CdMg6W3Zn2 in Fmmm
functional: PET-OMAD-S (machine-learned potential)
volume: 17 Å³ per atom

BaCu2In in R-3m
functional: r²SCAN
density: 6.259 g/cm³
mean distance to the nearest neighbour: 2.766 Å
lattice constant a: 4.514 Å
lattice constant c: 17.11 Å
mean distance from the Cu site to its 10 nearest neighbours: 3.001 Å

hexagonal lanthanum sesquioxide in P-3m1, +0.8% biaxial strain in the (10-10) plane
functional: r²SCAN
energy relative to the unstrained cell: 0.656 meV/atom
mean in-plane stress, positive in tension: 0.915 GPa

CaMg2N2 in P-3m1
functional: WC
calculated band gap: 2.1 eV
experiment: band gap 3.2 eV (trigonal P-3m1, powder, 300 K, diffuse reflectance)

ordered CrIn0.5Ga0.5O3 in Pm
functional: GGA-PBEsol
mean distance to the nearest neighbour: 1.937 Å
lattice constant b: 3.105 Å
mean distance from the Cr site to its 6 nearest neighbours: 2.002 Å

GeMoSi3V in Cm, +3% biaxial strain in the (100) plane
functional: r²SCAN
volume: 14 Å³ per atom

BaIr2Ni in R3m
functional: GGA-PBEsol
remark: without LO-TO splitting
top optical phonon: 242 cm⁻¹

Hg3Mg3S4Te2 in P3m1
functional: r²SCAN
energy of formation: -0.7 eV per atom

CoCuAl2 in Cmme
functional: PET-OMat-S (machine-learned potential)
bulk modulus: 143 GPa

GaIrRhSc in I-4m2
functional: HSE
density of states within about 0.4 eV of the Fermi level: 0.138 states/eV per atom

SSc3Se in P2/m
functional: GGA-PBEsol
density of states within about 0.2 eV of the Fermi level: 0.883 states/eV per atom
shear modulus (Hill average): 44.64 GPa
Young's modulus (Hill average): 113.4 GPa
Poisson's ratio (Hill average): 0.270
longitudinal speed of sound in a polycrystal: 5.887 km/s
transverse speed of sound in a polycrystal: 3.306 km/s

LiMgO3Tl in Imm2
functional: MVS
calculated band gap: 1.9 eV

AISe (AgInSe2) in R-3m, +1.5% biaxial strain in the (11-20) plane
functional: LDA
lowest optical phonon at the zone centre (negative if imaginary): 54.83 cm⁻¹

ordered MgGeP0.5Sb1.5 in C2
functional: PBEsol+D3(BJ)
mean electron mass: 0.07 electron masses

Ag2SiTe4Zn in I-42m
functional: r²SCAN
energy of formation: -0.2 eV per atom

Ba2O6TaTl in Fm-3m, +1.6% uniaxial strain along [001], other dimensions held
functional: PET-OMat-S (machine-learned potential)
energy relative to the unstrained cell: 2.387 meV/atom
uniaxial stress, positive in tension: 2.966 GPa

magnesium carbodiimide (MgCN2) in P63/mmc
functional: PET-OMat-S (machine-learned potential)
volume: 11 Å³ per atom

AgCl4In in I-4, at 1.5 GPa
functional: LDA
remark: without LO-TO splitting
top optical phonon: 321 cm⁻¹

CuZnBi in Cmcm
functional: HISS+SOC
density of states within about 0.2 eV of the Fermi level: 0.258 states/eV per atom

NbTa2W3 in Amm2
functional: GGA-PBEsol
volume: 16 Å³ per atom

15R-zinc monosulfide in R3m, +1.5% biaxial strain in the (0001) plane
functional: r²SCAN
remark: doubtful: a label or description may not fit the structure that was computed
lattice constant a: 3.864 Å
lattice constant c: 46.40 Å
experiment: unstrained ZnS (15R, R3m): a = 3.82, c = 46.8 Å (hexagonal axes)

Pt8Ag in I4/mmm, on the lattice of Pt8Cu
functional: PET-OMat-S (machine-learned potential)
remark: without LO-TO splitting
top optical phonon: 193 cm⁻¹

CGe5Si6 in C2
functional: r²SCAN
volume: 19 Å³ per atom

Ag2Ba2O3 in C2/m
functional: r²SCAN
static permittivity: 10

GePbY in Pm
functional: optB88-vdW
remark: doubtful: it includes the strain energy of another functional's geometry
energy of mixing from YGe2 and YPb2 in the Cmcm structure: 68.79 meV/atom

CoInMn2 in F-43m, -1.5% biaxial strain in the (111) plane
functional: r²SCAN
remark: not the ground state
net moment: 2.1 μB per atom
experiment: unstrained CoInMn2 (F-43m): saturation moment per atom 0.475 μB (polycrystal, 5 K, SQUID)

Cd2Zn3S2Se3 in Imm2, +1% biaxial strain in the (001) plane
functional: r²SCAN
remark: without LO-TO splitting
top optical phonon: 295 cm⁻¹

Na3WO3F3 in R3, -1.2% uniaxial strain along [0001]
functional: AM05
calculated band gap: 4.4 eV

dipotassium cyanamide (K2CN2) in C2/m
functional: HSE
volume: 18 Å³ per atom

CdS5SeZn5 in P3m1
functional: HSE
calculated band gap: 2.4 eV

Fe6SiZn in P4/mmm
functional: GGA-PBEsol
elastic constant C13: 195.0 GPa
elastic constant C33: 253.4 GPa
elastic constant C44: 160.2 GPa
largest spin moment on one atom: 2.490 μB
Poisson's ratio (Hill average): 0.331
longitudinal speed of sound in a polycrystal: 6.178 km/s

CdSnTeO6 in P312
functional: MS0
volume: 13 Å³ per atom